Calculated properties

AlCu₂Ag [Pm]
functional: EAM (force field)
bulk modulus: 118 GPa

AlB2-type TaB2 [P6/mmm]
functional: PBEsol
bulk modulus: 319 GPa
expt.: bulk modulus = 336.3 GPa (AlB2-type hexagonal, powder, equation of state from high-pressure X-ray diffraction)

ordered NbW₀.₂Mo₀.₈ [P4/mmm]
functional: r²SCAN
bulk modulus: 228 GPa

Nb₃Ta₃HfC₇ [R3m]
functional: SevenNet-0 (machine-learned potential)
bulk modulus: 295 GPa

GaNiTa [F4̄3m]
functional: SevenNet-l3i5 (machine-learned potential)
bulk modulus: 172 GPa

Cu₂Ba₄S₅O [C2/m]
functional: SevenNet-0 (machine-learned potential)
bulk modulus: 41 GPa

Al₅PtRu₅Nb [I4̄m2]
functional: HSE06
bulk modulus: 234 GPa

ZnRhSr₂N [P4/mmm]
functional: WC
bulk modulus: 82 GPa

3C-elemental silver
functional: LDA
bulk modulus: 136 GPa
expt.: bulk modulus = 100 GPa (fcc)

Pt₅MnSb [P4/mmm]
functional: LDA
bulk modulus: 221 GPa

fcc copper
functional: GFN1-xTB (tight binding)
bulk modulus: 72 GPa
expt.: bulk modulus = 137 GPa (fcc, 298 K)

B1 uranium arsenide
functional: LDA
bulk modulus: 109 GPa
expt.: bulk modulus = 100.7 GPa (6-coordinated)

Al₂NiCo₂ [R3m]
functional: EAM (force field)
bulk modulus: 137 GPa

SrGeS₃ [Pm3̄m]
functional: r²SCAN
bulk modulus: 68 GPa

Ag₄ScCa₂Ge₃ [P4̄m2], in the Ca₂ScPd₄Ge₃ lattice
functional: r²SCAN
bulk modulus: 108 GPa

PtCoLa₂C [P4/mmm], in the La₂CoAuC lattice
functional: PBEsol
bulk modulus: 98 GPa